DFT results

With PBEsol, we obtain for NaAlTe2 in C2 a formation energy from the elements of -0.59 eV per atom.

Calculations on Ca3ZnAl3Cd2 in P-62m with PBEsol yield a bulk resistivity at room temperature of 19.2 μΩ·cm.

Calculations on Cd3Hg3S2Se4 in P3m1 with r²SCAN yield a formation energy from the elements of -0.51 eV per atom.

With HSE06, we obtain for MoIr2Al in P4/mmm a bulk elastic modulus of 302 GPa.

Calculations on Cd2Zn2SSe3 in Amm2 with PET-MAD-S 1.6 (machine-learned potential) yield a Debye temperature derived from elastic moduli of 232.5 K.

Calculations on Mg2BeHgZn2Te3S3 in P1 with PET-OMAD-S (machine-learned potential) yield a modulus of rigidity (Hill average) of 20.93 GPa, a polycrystalline Young's modulus (Hill) of 55.46 GPa, a max. Γ phonon freq. (computed cell) of 516.5 cm-1, a mixing energy relative to Mg2BeHgZn2Te6 and Mg2BeHgZn2S6 in the C2 structure of 34.94 meV per atom, a Poisson's ratio (Voigt–Reuss–Hill average) of 0.325 and a longitudinal sound speed in the polycrystalline material of 4.049 km/s.

Calculations on barium tin oxide in C2/m with PET-MAD-S 1.6 (machine-learned potential) yield a volume per atom of 16.7 A^3/atom. When BaSnO3 (Pm-3m) is measured, the volume is 13.87 Å³/atom (diffraction).

With optB86b-vdW, we obtain for CaAu2GaGe in I4mm a density of states N(E) averaged over approximately E_F ± 0.2 eV of 0.401 states/eV per atom.

With PET-MAD-S 1.6 (machine-learned potential), we obtain for TiV3 in P4/nmm (remark: without LO-TO splitting) a highest Γ-point phonon frequency of 234 cm-1.

Calculations on KRbZrClI3Br2 in P1 with r²SCAN yield a formation energy from the elements of -1.81 eV per atom.

Calculations on MgYAu2 in P63/mmc with PBEsol yield a theoretical band gap of 0.00 eV.

With r2SCAN+SOC, we obtain for Ga3AlN3As in P3m1 (+1.2% shear, axes [1-100] and [11-20]) a theoretical band gap of 0.00 eV.